Simulation summary

HSE06 predicts that CsGaSe2 [No. 15] has a volume of 36 Å³/atom.
GGA-PBEsol gives Ti4CuAlN2 [No. 187] a volume of 13 Å³/atom.
r²SCAN gives CaGa2S4 [No. 66] a volume of 22 Å³/atom. Experimentally, CaGa2S4 (P21/c) has a volume of 22.55 Å³/atom (270 K, diffraction).
AM05 predicts that BiTaS4 [No. 88] has a volume of 23 Å³/atom.